Calculated properties

Formula, Space group, System, experimental value, Theory, Remark, Result
InS, Pnnm, "Ir substituting for S, 1 in 16", -, r2SCAN, -, lattice constant a 4.405 Å; lattice constant b 10.74 Å; lattice constant c 3.952 Å; mean distance from the doped site to its 3 nearest neighbours 2.669 Å; change in volume per atom -5.983 %
Ag2AsSe3, Imm2, "(010) surface, 6.0 Å film", -, HSE06, -, theoretical band gap 0.00 eV
monoclinic AsS2SiY4, "P2/m, #10", "In_Si center, 1 in 4", -, HSE06, -, substitution energy 1.85 eV
monoclinic AgBi2IrO8, "P2/m, #10", "Se_Bi center, 1 in 4", -, HSE06, doubtful: it includes the strain energy of another functional's geometry, substitution energy 2.07 eV
hexagonal C7Nb2W5, "P-6m2, #187", -, -, SCAN+rVV10, -, density of states within about 0.4 eV of the Fermi level 0.339 states/eV per atom
orthorhombic PtSi2Zr2, "Immm, #71", "(100) facet, 5.7 Å film", -, r²SCAN+SOC, -, work function 4.13 eV
NiRb2Sb2, -, "(100)-oriented film, about 7 Å thick (on the ordered crystal's own axes)", -, HSE06, -, theoretical band gap 1.24 eV
tetragonal MgO4Zn3, "I4/mmm, #139", "Vac_O^{0} center (next to 2 Mg and 4 Zn), 40-atom cell", "MgO4Zn3 (alloy, P63mc): band gap = 3.83 eV (film, optical absorption)", HSE06, -, theoretical widest gap near the Fermi level 2.381 eV; theoretical gap between filled and empty levels 2.381 eV
cubic BeCd3S4, "P-43m, #215", "Bi_S center, 1 in 16", -, r2SCAN, -, substitution energy 3.60 eV
rhombohedral AsBiHg, "R3m, #160", "(11-20) facet, 8.0 Å film", -, HSE12s+SOC, -, theoretical smallest direct gap 1.046 eV
LaYAgAl, P4mm, "(110) surface, 5.0 Å film", -, r²SCAN+SOC, -, density of states within about 0.2 eV of the Fermi level 1.142 states/eV per atom
Mg2TaPd9, P4/mmm, "neutral N interstitial, 24-atom cell, from the pure elements", -, optB88-vdW, doubtful: it includes the strain energy of another functional's geometry, defect formation energy 1.09 eV
monoclinic CsCu2Sc3Te6, "C2/m, #12", -, -, r2SCAN, -, lattice constant a 17.94 Å; lattice constant b 4.176 Å; lattice constant c 10.37 Å
rhombohedral Al4AsGaSb4, "R3m, #160", -, -, r²SCAN+D3(BJ), doubtful: the gap is so narrow that the bands may be crossed or inverted, theoretical smallest direct gap 0.045 eV
orthorhombic F3OOs, "Cmcm, #63", "2D form, 2 layers", -, rev-vdW-DF2, doubtful, density of states within about 0.2 eV of the Fermi level 0.169 states/eV per atom
trigonal AlCo2Si2, "P-3m1, #164", "Zn_Al center, 1 in 9", -, r²SCAN+SOC, -, density of states within about 0.4 eV of the Fermi level 0.353 states/eV per atom
post-perovskite magnesium metagermanate, -, "Sn_Mg center, 1 in 6", "undoped MgGeO3 (Pbca): optical gap = 5.68 eV (polycrystal, 295 K, diffuse reflectance)", HSE06, -, theoretical widest gap near the Fermi level 2.308 eV; theoretical gap between filled and empty levels 1.723 eV
ZrNiGe, Pnma, "(001) surface, 14.6 Å film", -, HISS, doubtful: it includes the strain energy of another functional's geometry, surface energy 2.73 J/m²
rhombohedral MoO6Sr3, "R-3, #148", "K_Sr center, 1 in 12", -, r²SCAN+D3(BJ)-ATM, -, net spin moment of the cell 1 μB; largest spin moment on one atom 0.532 μB
two-layer pseudowollastonite (calcium metasilicate), -, "Se_Si center (site 1 of 2), 1 in 6", -, MACE-MPA-0 (machine-learned potential), -, substitution energy 7.76 eV
orthorhombic strontium trisulfide, "Aea2, #41", "(100) facet, 13.5 Å film", -, rSCAN, -, electron affinity 3.27 eV
wolframite-type nickel molybdate, -, "Cr_Ni center, 1 in 4", -, PBEsol, not the ground state, net spin moment of the cell 8 μB; largest spin moment on one atom 2.325 μB
rhombohedral CsSe2Y, "R-3m, #166", -, -, PBEsol, -, shear modulus (Hill average) 23.19 GPa; Young's modulus (Hill average) 57.97 GPa; elastic constant C11 69.08 GPa; elastic constant C12 19.46 GPa; elastic constant C13 23.56 GPa; elastic constant C33 77.18 GPa
tetragonal Ca4Mg, "I4/m, #87", "Mg_Ca^{0} center, 25-atom cell, Ca-rich", -, HSE06, doubtful: it includes the strain energy of another functional's geometry, defect formation energy 0.18 eV
orthorhombic MgP2, "Cmce, #64", "Sn_P center (4-fold site), 1 in 24", -, r2SCAN, -, lattice constant a 7.467 Å; lattice constant b 8.410 Å; lattice constant c 11.00 Å; mean distance from the doped site to its 2 nearest neighbours 2.514 Å; change in volume per atom 2.230 %
monoclinic HfN6Sc5, "C2/m, #12", "(010) facet, 14.2 Å film", -, BEEF-vdW, -, work function 2.75 eV
cubic CoFeGaSi, "F-43m, #216", "(110) facet, 3.9 Å film", -, r2SCAN, "doubtful: the cells may be in different spin or electronic states, so their differences needn't come from the stated change", work function 4.66 eV
Sc4P2SbAsO16, Immm, -, -, vdW-DF3-opt1, doubtful: it includes the strain energy of another functional's geometry, energy of mixing from Sc2PSbO8 and Sc2PAsO8 in the Cmmm structure 3.659 meV/atom
cubic Ca2Rh, "Fm-3m, #225", -, -, HSE06, -, density of states within about 0.4 eV of the Fermi level 0.508 states/eV per atom
Cu3Sn, -, "(0001)-oriented film, about 8 Å thick, with Sb for the outermost Sn", -, AM05, -, density of states within about 0.2 eV of the Fermi level 0.372 states/eV per atom
tetragonal Au2FePd5, "I4/mmm, #139", "Os_Fe center, 1 in 4", -, HSE06, doubtful: it includes the strain energy of another functional's geometry, substitution energy 2.49 eV
tetragonal CdSSe4Zn4, "I-4m2, #119", "H_i^{0} center, 30-atom cell", -, HSE06, -, theoretical widest gap near the Fermi level 1.522 eV; net spin moment of the cell 1 μB; largest spin moment on one atom 0.117 μB